InSbO4 (P3121) was studied in r2SCAN meta-GGA, where its mass density equals 5.019 g/cc, its average nearest-neighbor distance ⟨d<sub>NN</sub>⟩ equals 1.911 Å, its a-axis lattice constant equals 5.236 Å, its c lattice constant equals 12.56 Å and its ⟨d<sub>NN</sub>⟩ (Sb site, 4-fold coordination) equals 1.885 Å. Experiment gives InSbO4 (monoclinic) a density of 6.89 g/cm³.
Hf<sub>3</sub>InN<sub>4</sub> (Pm-3m, no. 221) was studied in DFT (PBE), where its mean density of states in a window of roughly ±0.2 eV centred on E<sub>F</sub> equals 0.276 states/eV per atom, its polycrystalline shear modulus in the Voigt-Reuss-Hill approximation equals 111.5 GPa, its isotropic Young's modulus in the Voigt–Reuss–Hill (VRH) scheme equals 287.1 GPa, its C11 equals 439.2 GPa, its C12 equals 118.2 GPa and its C44 equals 87.04 GPa.
SrAl<sub>2</sub>SnO<sub>6</sub> (P-3m1, no. 164) was studied in DFT-LDA, where its effective mass of electrons equals 0.36 mₑ.
Within DFT (PBE), CsCl-type RuAl is found to have an a-axis lattice constant of 3.003 Å, a mass density of 7.850 g/cc and an average nearest-neighbor distance ⟨d<sub>NN</sub>⟩ of 2.601 Å. When RuAl (Pm-3m) is measured, a = 2.992 Å (diffraction) and the density is 7.95 g/cm³ (B2).